Computed values

With N12-SX, we obtain for a (100) thin film of Ag1 Mg1 Rb1 Te2 (about 9 Å thick, with S for the outermost Te) an EA of 2.2 eV.

With r2SCAN meta-GGA, we obtain for substitutional Li on the Ge site in Ge1 Se2 (space group I-42d) (1 in 10) a total spin magnetic moment of the cell of 3 μ_B and a maximum spin magnetic moment on a single atom of 0.323 μ_B.

With GGA-PBEsol, we obtain for the (100) facet of Ca1 Ga2 N4 Si1 (space group I-42m) (12.3 Å film) an E_surf of 2.3 J/m2.

Calculations on the (010) facet of Ca2 Cr1 Nb1 O6 (space group P21/c) (5.5 Å film) with PET-OMat-S (machine-learned potential) (remark: not the ground state) yield an E_surf of 1.1 J/m2.

With r2SCAN meta-GGA, we obtain for the (11-20) surface of Ru2PtNiAl4 (space group R-3m) (8.4 Å film) (remark: doubtful) an electronic DOS in a window of about ±0.2 eV centered on the Fermi energy of 0.438 states/eV per atom.

With r2SCAN meta-GGA, we obtain for substitutional Te on the Se site (next to 3 Ba and 3 La) in Ba1 La2 Se3 (space group P-3m1) (1 in 12) a length of lattice vector a of 4.431 Å, a unit-cell parameter c of 11.03 Å, an average distance from the impurity site to the 6 nearest atoms of 3.295 Å and a relative change in volume per atom of 1.698 %.

Calculations on substitutional Hf on the Y site in Pd1 Y1 Zn4 (space group F-43m) (1 in 4) with r2SCAN meta-GGA (remark: doubtful: the cells may differ in a second way, such as a distortion that only some of them made, so their differences needn't come from the stated change) yield a length of lattice vector a of 7.275 Å, an average distance from the impurity site to the 16 nearest atoms of 2.942 Å and a relative change in volume per atom of -0.696 %.

With vdW-DF, we obtain for the (11-20) surface of BaLaNO (space group R3m) (7.5 Å film) a VBM depth below vacuum of 1.7 eV.

With GGA-PBEsol, we obtain for a neutral vacant Pd site in Ca1 In4 Pd1 (space group P21/m) (24-atom cell, from the pure elements) a formation enthalpy of 1.7 eV.

With PET-OMat-S+D3(BJ) (machine-learned potential), we obtain for As2 Zn1 (space group Pna21) a ΔH_f of 0.0 eV per atom. As measured, As2 Zn1 (P21/c) has a formation enthalpy of -73.61 kJ/mol (emf of a molten-salt cell).

With HSE06+D3, we obtain for a sheet of In2SeS (space group P63mc) (4 layers) a cleavage energy E_cl of 0.2 J/m2.

Calculations on the (11-20) surface of V3Ru4Zn (space group R-3m) (4.2 Å film) with WC yield an electronic DOS in a window of about ±0.2 eV centered on the Fermi energy of 0.961 states/eV per atom.

With GGA-PBEsol, we obtain for the (110) facet of Co1 Hf1 Ir1 Sc1 (space group F-43m) (6.7 Å film) a calculated bandgap energy of 0.0 eV.

Calculations on Co1 Ge1 Pt1 Si1 (space group Pmc21) with optPBE-vdW yield an electronic DOS in a window of about ±0.4 eV centered on the Fermi energy of 0.288 states/eV per atom.

With DFT-LDA, we obtain for the (111) facet of Pd2 Si1 (space group Fm-3m) (13.1 Å film) (remark: doubtful: it includes the strain energy of another functional's geometry) an E_surf of 1.2 J/m2.

Calculations on substitutional B on the C site in C1 Hf2 N1 (space group R3m) (1 in 7) with r²SCAN+D3(BJ)-ATM yield an electronic DOS in a window of about ±0.4 eV centered on the Fermi energy of 0.310 states/eV per atom.